Simulation summary

[DFT-PBE] Pd2Au [Cmcm], at 4 GPa: density of states within about 0.2 eV of the Fermi level = 1.205 states/eV per atom
[SevenNet-l3i5 (machine-learned potential)] Cu2InGaO5 [P63/mmc]: energy of formation = -1.1 eV/atom
[CHGNet 0.3.0 (machine-learned potential)] strontium [P63/mmc] (remark: without LO-TO splitting): top optical phonon = 87 cm-1
[DFT-PBE] zincblende cadmium telluride, -0.5% biaxial strain in the (110) plane: volume = 36 Å³/atom; vs measured: unstrained CdTe (F-43m): volume = 34.01 Å³/atom (diffraction)
[GFN1-xTB (tight binding)] RuNi3Si4 [Pm], +1% biaxial strain in the (001) plane: energy relative to the unstrained cell = 1.520 meV/atom, mean in-plane stress, positive in tension = 1.474 GPa
[DFT-PBE] PtNiCu2Al4 [Pmmm]: density of states within about 0.2 eV of the Fermi level = 0.237 states/eV per atom
[PET-OMat-S (machine-learned potential)] Pb2CGe [P-4m2]: shear modulus (Hill average) = 18.21 GPa, Young's modulus (Hill average) = 49.02 GPa, elastic constant C11 = 70.36 GPa, elastic constant C12 = 46.90 GPa, elastic constant C13 = 44.83 GPa, elastic constant C33 = 65.51 GPa
[DFT-PBE] magnesium oxide [Fm-3m], +1.2% biaxial strain in the (001) plane: energy relative to the unstrained cell = 2.301 meV/atom, mean in-plane stress, positive in tension = 3.393 GPa
[DFT-PBE] CrNiC2O6 [R-3]: density of states within about 0.2 eV of the Fermi level = 0.503 states/eV per atom, spin polarisation near the Fermi level = 100 %, largest spin moment on one atom = 3.279 μB
[rev-vdW-DF2] PbSi2S [Cm], at 3 GPa: calculated band gap = 0.0 eV
[GLLB-SC] SnCdO2 [Aem2], on the lattice of SnGeO2: calculated band gap = 1.3 eV
[GFN1-xTB (tight binding)] InGaAlP3 [P3m1]: volume = 23 Å³/atom
[PET-OMat-S (machine-learned potential)] Al2GeSiO7 [Cm], -2.25% biaxial strain in the (001) plane: energy relative to the unstrained cell = 8.897 meV/atom, mean in-plane stress, positive in tension = -6.117 GPa
[PET-OMAD-S (machine-learned potential)] SiGe2N4 [P21/m], +1.5% biaxial strain in the (001) plane: energy relative to the unstrained cell = 5.999 meV/atom, mean in-plane stress, positive in tension = 5.370 GPa
[DFT-PBEsol] Zn2STe [R3m], +0.75% uniaxial strain along [0001]: lowest optical phonon at the zone centre (negative if imaginary) = 54.26 cm⁻¹
[DFT-PBE] L10 NiZn [P4/mmm], +0.5% uniaxial strain along [110]: mean transverse strain = -0.188 %
[rSCAN] W2S3Se [P3m1]: calculated band gap = 0.9 eV
[PET-OMAD-S (machine-learned potential)] ordered W0.75Mo0.25O3 [Amm2]: volume = 14 Å³/atom
[r2SCAN+D3(BJ)-ATM] NaLiI6O16 [P-4], +1.6% biaxial strain in the (100) plane (remark: doubtful: the cells may differ in a second way, such as a distortion that only some of them made, so their differences needn't come from the stated change): hole mass (harmonic mean over directions) = 2.788 m_e
[rev-vdW-DF2] CaZrFe4 [F-43m] (remark: doubtful: it includes the strain energy of another functional's geometry): energy of formation = 0.0 eV/atom
[HSE06@PBE] ordered Hf0.5Zr0.5O2 [P-4m2], at 6 GPa: calculated smallest direct gap = 6.387 eV
[WC+SOC] Mg2Pb [Fm-3m]: density of states within about 0.2 eV of the Fermi level = 0.148 states/eV per atom
[DFT (LDA)] PbSn4S5 [I4/mmm], -1% uniaxial strain along [110]: energy relative to the unstrained cell = 1.249 meV/atom, uniaxial stress, positive in tension = -1.740 GPa
[DFT-PBEsol] ThFe2 [Fd-3m], on the lattice of ThOs2: density of states within about 0.2 eV of the Fermi level = 1.219 states/eV per atom, spin polarisation near the Fermi level = -53.85 %, shear modulus (Hill average) = 23.76 GPa, Young's modulus (Hill average) = 63.35 GPa, elastic constant C11 = 92.20 GPa, elastic constant C12 = 48.96 GPa
[DFT (r2SCAN)] lead titanate [Amm2]: calculated band gap = 2.3 eV
[PET-OMat-S+D3(BJ) (machine-learned potential)] FeSi-type cobalt monosilicide, -3% biaxial strain in the (001) plane: lowest optical phonon at the zone centre (negative if imaginary) = 203.7 cm⁻¹
[PET-MAD-S 1.6 (machine-learned potential)] CaF2-type platinum dialuminide: volume = 17 Å³/atom; vs measured: volume = 17.20 Å³/atom (diffraction)
[DFT-PBE] CdHgSSe [Pmm2]: volume = 28 Å³/atom
[MEAM (force field)] PdNi7 [Pmmm], +1.5% biaxial strain in the (001) plane, other dimensions held: energy relative to the unstrained cell = 6.622 meV/atom, mean in-plane stress, positive in tension = 5.916 GPa
[PBE+D3] CaPbSn2O6 [I-42m]: mean electron mass = 0.38 m_e
[DFT-PBE] TaNbC2 [Pmm2]: density of states within about 0.2 eV of the Fermi level = 0.807 states/eV per atom, mean Fermi velocity = 3.516 10⁵ m/s
[DFT (LDA)] iron palladium [R-3m], -3% biaxial strain in the (10-10) plane: density of states within about 0.2 eV of the Fermi level = 0.963 states/eV per atom, mean Fermi velocity = 3.540 10⁵ m/s, spin polarisation near the Fermi level = -70.51 %, largest spin moment on one atom = 2.809 μB, energy relative to the unstrained cell = 27.64 meV/atom, mean in-plane stress, positive in tension = -11.80 GPa; vs measured: unstrained FePd (CuAu (L1_0) type, ordered, P4/mmm): ordered moment = 2.9 μB (for Fe, extrapolated to 0 K, neutron diffraction and magnetization)